When Nb2O5 (C2/c) at ambient pressure is measured, the volume is 11.91 Å³/atom (diffraction). We ran PET-OMAD-S+D3(BJ) (machine-learned potential) on Nb2O5 (P-1) (at 8 GPa) and found that its volume is 10.5 Å³ per atom.